DFT results

BaSr2ZrAl2O9 in P-3m1, -0.5% biaxial strain in the (0001) plane by GGA-PBEsol (remark: without LO-TO splitting) -> highest zone-center phonon frequency 774 cm⁻¹
Rb4HgP2 in R-3m by HISS (remark: without LO-TO splitting) -> highest zone-center phonon frequency 338 cm⁻¹
CaTiPt2Sn in I-4m2 by rev-vdW-DF2 (remark: without LO-TO splitting) -> highest zone-center phonon frequency 234 cm⁻¹
KNaTl2O2 in Cm by HSE (remark: without LO-TO splitting) -> highest zone-center phonon frequency 358 cm⁻¹
NaSr2CsCl6 in R3 by PET-OMAD-S (machine-learned potential) (remark: without LO-TO splitting) -> highest zone-center phonon frequency 238 cm⁻¹
SrMgZn in P4/nmm by HSE (remark: without LO-TO splitting) -> highest zone-center phonon frequency 215 cm⁻¹
PbGe9 in R3m by MACE-MPA-0 (machine-learned potential) (remark: without LO-TO splitting) -> highest zone-center phonon frequency 263 cm⁻¹
NaHSe in I4mm by vdW-DF2 (remark: without LO-TO splitting) -> highest zone-center phonon frequency 2257 cm⁻¹
ScNb2Ru3 in P4/mmm by PET-OMat-S (machine-learned potential) (remark: without LO-TO splitting) -> highest zone-center phonon frequency 279 cm⁻¹
PdAu2In4 in R-3m by HSE (remark: without LO-TO splitting) -> highest zone-center phonon frequency 176 cm⁻¹
Sr7CaP4 in R3m by r²SCAN (remark: without LO-TO splitting) -> highest zone-center phonon frequency 267 cm⁻¹
Ba2MgS2Br2 in I4/mmm by GGA-PBEsol (remark: without LO-TO splitting) -> highest zone-center phonon frequency 382 cm⁻¹
Na2MnSnCl6 in R3, on the lattice of Na2MnSnBr6 by PET-OMat-S (machine-learned potential) (remark: without LO-TO splitting) -> highest zone-center phonon frequency 236 cm⁻¹
Hf3TiCN3 in Pm-3m by HSE (remark: without LO-TO splitting) -> highest zone-center phonon frequency 622 cm⁻¹
Be2Mg2Se3Te in R3m, +1% uniaxial strain along [1-100] by GGA-PBEsol (remark: without LO-TO splitting) -> highest zone-center phonon frequency 543 cm⁻¹
Hg5SSeTe3 in R3m, +1% uniaxial strain along [0001] by SOGGA (remark: without LO-TO splitting) -> highest zone-center phonon frequency 244 cm⁻¹
Ba3Ta2O8 in R-3m by r²SCAN (remark: without LO-TO splitting) -> highest zone-center phonon frequency 879 cm⁻¹
Ga2TeSe in P-6m2, +2.4% uniaxial strain along [11-20] by rVV10 (remark: without LO-TO splitting) -> highest zone-center phonon frequency 272 cm⁻¹
Sn2Se in P6_3/mmc by r²SCAN (remark: without LO-TO splitting) -> highest zone-center phonon frequency 139 cm⁻¹
In4GaAsSb4 in R3m by r²SCAN (remark: without LO-TO splitting) -> highest zone-center phonon frequency 211 cm⁻¹
Sn3Ge2SiN8 in R3m by HSE (remark: without LO-TO splitting) -> highest zone-center phonon frequency 825 cm⁻¹
Ag2CdI4 in I-42m by GGA-PBEsol (remark: without LO-TO splitting) -> highest zone-center phonon frequency 144 cm⁻¹
NbAs2 in C2/m, +1% biaxial strain in the (001) plane by optPBE-vdW (remark: without LO-TO splitting) -> highest zone-center phonon frequency 270 cm⁻¹ [experimental value: unstrained NbAs2 (monoclinic, C2/m): highest zone-centre phonon 300 cm⁻¹ (single crystal, 10 K, polarized Raman scattering)]
As2S3 in Pmn2_1, on the lattice of P2S3 by rVV10 (remark: without LO-TO splitting) -> highest zone-center phonon frequency 343 cm⁻¹